Formula	Symmetry	Theory	Remark	ω_max(Γ) [1/cm]	expt.
Ca2BiSbO6	R-3	r2SCAN	without LO-TO splitting	677	-
Zr3O3N2	Cmcm	r2SCAN	without LO-TO splitting	708	-
BaGd2NiO5	Immm	r2SCAN+U	without LO-TO splitting	738	highest zone-centre phonon = 739 cm⁻¹ (single crystal, 300 K, infrared reflectivity)
tetragonal ScLaGe	I4/mmm	r2SCAN	without LO-TO splitting	244	-
orthorhombic Sc2Cu2O5	Pna2_1	r2SCAN	without LO-TO splitting	664	-
hexagonal Na3La9O27B8	P-62m	r2SCAN	without LO-TO splitting	1353	-
cubic PtBaGe	P2_13	r2SCAN	without LO-TO splitting	231	-
rhombohedral BiGa3B4O12	R32	r2SCAN	without LO-TO splitting	1314	-